Simulation summary

Formula  Space group  Theory  Result  lab value
Mn3Co  Immm, #71  r²SCAN  density of electronic states at εF 0.49 per eV per atom  -
Cs2ZnFe(CN)6  Fm-3m, #225  r²SCAN  shortest C–N bond length 1.17 angstrom; shortest Fe–C bond length 1.88 angstrom; shortest Zn–N bond length 2.13 angstrom; shortest Cs–N bond length 3.69 angstrom  -
La2OS2  P21/c  r²SCAN  m* of holes at 3° from the c-axis 0.61 m_0; hole mass along the b-axis 3.5 m_0; hole effective mass mh* at 3° from the (100) normal 21 m_0  -
ordered Mg0.5Zn0.5Zr  Cm, #8  r²SCAN  EFG tensor eigenvalue Vzz for Mg -1.19 ×10²¹ V/m²; quadrupole asymmetry parameter for magnesium 0.11; magnitude of the Mg quadrupole coupling constant 5.71 MHz; highest pure quadrupole resonance frequency of magnesium 1.71 MHz; EFG tensor eigenvalue Vzz for Zn -4.10 ×10²¹ V/m²; quadrupole asymmetry parameter for zinc 0.14  -
BaSr4Al9  R-3m, #166  r²SCAN  mean Ba Bader volume 31.0 Å³; mean Sr Bader volume 20.3 Å³; mean Al Bader volume 27.5 Å³  -
LaPd2Ga4  Pnma, #62  r²SCAN  mean La Bader volume 22.6 Å³; mean Pd Bader volume 20.9 Å³; mean Ga Bader volume 16.4 Å³  -
tetragonal NiCr2O4  -  r²SCAN  average spin moment per Ni atom including induced moments 1.88 μ_B; average spin moment per Cr atom including induced moments 2.89 μ_B  -
Ca3V2O8  C2/m, #12  HSE  theoretical Eg^dir 5.25 eV; theoretical SOC-corrected band gap 5.09 eV  Ca3V2O8 (R3c): optical gap = 3.5 eV (fundamental absorption boundary, optical absorption); Ca3V2O8 (R3c): band gap = 3.55 eV (powder, UV-vis diffuse reflectance)